Calculated properties

| compound | space group | system | functional | remark | result | observed |
|---|---|---|---|---|---|---|
| ordered Sn0.5Si0.5C | R3m | - | vdW-DF | - | density of states within about 0.2 eV of the Fermi energy 0.208 states/eV per atom | - |
| LaCN2Cl | P2_1/m | - | GGA-PBEsol | - | d_min(Cl–first shell) 3.007 angstrom; distance from Cl to its farthest first-shell neighbor 3.430 angstrom | - |
| CoCu4In3 | P3m1 | - | GGA-PBEsol | - | mean atomic volume 16.0 Å³ per atom | - |
| Li5HF4 | R-3m | +4.5% biaxial strain in the (0001) plane, other dimensions held | DFT-LDA | - | calculated E_g (direct) 5.298 eV | - |
| Sr2IrInO6 | C2/m | +1.5% biaxial strain in the (001) plane | r2SCAN meta-GGA | - | mean atomic volume 13.4 Å³ per atom | - |
| C4H10Se | P1 | +1.5% biaxial strain in the (010) plane, other dimensions held | r2SCAN meta-GGA | - | hole effective mass m_h* harmonically averaged over directions 4.354 m0 | - |
| K2SnH5F | I4mm | - | GGA-PBEsol | - | enthalpy of formation -0.50 eV/atom | - |
| SbInF6 | R-3 | - | GGA-PBEsol | doubtful: it relaxed to a cell whose proportions differ from the given one's by over 8% | Debye temperature from elastic constants 221.2 K | - |
| ordered W0.5Mo0.5N | P-6m2 | on the lattice of NbMoN2 | r2SCAN+D3(BJ) | - | density of states within about 0.2 eV of the Fermi energy 0.526 states/eV per atom; avg. Fermi velocity v_F 6.156 10⁵ m/s | - |
| C8H6N2O2Te4 | P-1 | - | r2SCAN+D3(BJ) | - | mean atomic volume 14.6 Å³ per atom | - |
| delafossite AgInO2 | R-3m | -3% biaxial strain in the (11-20) plane | PET-OMAD-S+D3(BJ) (machine-learned potential) | - | mean atomic volume 13.9 Å³ per atom | unstrained AgInO2 (R-3m): volume 14.63 Å³/atom (diffraction) |
| CS14 | R-3m | at 0.5 GPa | HSE06+D3 | - | calculated E_g (direct) 3.674 eV; hole effective mass m_h* harmonically averaged over directions 2.436 m0 | - |
| ordered Ba0.25Ca0.75Se | Cmmm | - | r2SCAN meta-GGA | - | transverse sound velocity v_t of the polycrystalline aggregate 2.729 km s⁻¹; Debye temperature from elastic constants 293.5 K | - |
| HfSn2Te6 | C2/m | - | MS1 | doubtful | density of states within about 0.2 eV of the Fermi energy 0.477 states/eV per atom | - |
| UAuGa | P6_3/mmc | - | GGA-PBEsol | - | mean atomic volume 18.7 Å³ per atom | - |
| Ti5Mn4Cu | P4/mmm | - | MACE-MPA-0 (machine-learned potential) | - | Voigt–Reuss–Hill shear modulus 58.34 GPa; Hill-averaged Young's modulus 154.5 GPa; stiffness matrix element C11 266.0 GPa; stiffness matrix element C12 90.23 GPa; stiffness matrix element C13 103.2 GPa; stiffness matrix element C33 199.0 GPa | - |